Computed values

As measured, HgTe (F-43m) has a = 6.43 Å (zincblende, 298 K). We ran MS2 on coloradoite (HgTe) and found that its a-axis lattice constant is 6.498 Å.
In experiments on LiCoO2 (R-3m), a = 2.816, c = 14.08 Å (HT-LCO, layered). When layered LiCoO2 (R-3m) is calculated with rVV10, the a-axis lattice constant is 2.867 Å and the length of lattice vector c is 13.999 Å.
In experiments on Dy3Ga5O12 (Ia-3d), a = 12.307 Å (garnet, 298 K). When Dy$_3$Ga$_5$O$_{12}$ garnet is calculated with revPBE+D3, the a-axis lattice constant is 12.338 Å.
Experiment gives Li2WO4 (R-3) a = 14.361, c = 9.602 Å (diffraction). We ran DFT (LDA) on phenacite-type Li$_2$WO$_4$ and found that its a-axis lattice constant is 14.043 Å and its length of lattice vector c is 9.379 Å.
As measured, Ni2Si (Pnma) has a = 7.061, b = 4.992, c = 3.741 Å (orthorhombic Co2Si-type, 300 K, Pbnm setting, powder x-ray diffraction, on the paper's own axes). When orthorhombic Ni$_2$Si is calculated with DFT-PBE, the a-axis lattice constant is 5.018 Å, the unit-cell parameter b is 3.735 Å and the length of lattice vector c is 7.077 Å.
Experiment gives CsIO3 (R3m) a = 6.605 Å. We ran PBE0 on rhombohedral CsIO$_3$ (R3m) and found that its a-axis lattice constant is 6.690 Å and its length of lattice vector c is 8.215 Å.
Experiment gives V4O7 (P-1) a = 5.504 Å (four-circle X-ray diffraction, on the paper's own axes). We ran PBE+D3 on V4O7 (P-1) and found that its a-axis lattice constant is 5.508 Å, its unit-cell parameter b is 6.756 Å, its length of lattice vector c is 6.999 Å, its lattice angle α is 64.44 deg, its unit-cell angle β is 70.65 deg and its interaxial angle gamma is 75.17 deg.
In the lab, CdTe (F-43m) shows a = 6.481 Å (zincblende, 300 K). When zinc-blende CdTe (F$\bar{4}$3m) is calculated with AM05, the a-axis lattice constant is 6.521 Å.
In experiments on MoI2 (Cmce), a = 15.803, b = 12.562, c = 12.562 Å (diffraction, on the paper's own axes). We ran DFT (LDA) on orthorhombic MoI$_2$ (Cmce) and found that its a-axis lattice constant is 15.482 Å, its unit-cell parameter b is 12.362 Å and its length of lattice vector c is 12.364 Å.
We ran AM05 on triclinic Ba$_6$Al$_4$(B$_6$O$_{13}$)(B$_6$O$_{14}$)(BO$_3$)$_2$ (P$\bar{1}$) and found that its a-axis lattice constant is 7.052 Å, its unit-cell parameter b is 13.979 Å, its length of lattice vector c is 14.734 Å, its lattice angle α is 86.75 deg, its unit-cell angle β is 89.13 deg and its interaxial angle gamma is 84.00 deg.
In the lab, Cs3As (P63cm) shows a = 10.783, c = 11.147 Å (293 K, diffraction). When hexagonal Cs$_3$As (P6$_3$cm) is calculated with MS2, the a-axis lattice constant is 10.808 Å and the length of lattice vector c is 11.217 Å.
Experiment gives NaV2O5 (Pmmn) a = 11.316, b = 3.611, c = 4.797 Å (alpha' high-temperature orthorhombic, 300 K, X-ray diffraction, on the paper's own axes). We ran HSE06+D3 on orthorhombic NaV$_2$O$_5$ (Pmmn) and found that its a-axis lattice constant is 3.574 Å, its unit-cell parameter b is 11.137 Å and its length of lattice vector c is 4.667 Å.
As measured, Mg2Si (Fm-3m) has a = 6.338 Å (cubic). When antifluorite Mg$_2$Si is calculated with vdW-DF2, the a-axis lattice constant is 6.408 Å.
Measurements on Cs2W3O9(TeO3) (P63) find a = 7.328, c = 12.408 Å (296 K, diffraction). We ran hybrid DFT (HSE06) on hexagonal Cs$_2$W$_3$O$_9$(TeO$_3$) (P6$_3$) and found that its a-axis lattice constant is 7.324 Å and its length of lattice vector c is 12.792 Å.
Experiment gives Ba5Ta4O15 (P-3m1) a = 5.79, c = 11.75 Å (Ba5Ta4O15 type). We ran r2SCAN+D3 on trigonal Ba$_5$Ta$_4$O$_{15}$ (P$\bar{3}$m1) and found that its a-axis lattice constant is 5.783 Å and its length of lattice vector c is 11.798 Å.
In experiments on CeRh3 (Pm-3m), a = 4.023 Å (diffraction). When cubic CeRh$_3$ (Pm$\bar{3}$m) is calculated with rVV10, the a-axis lattice constant is 4.108 Å.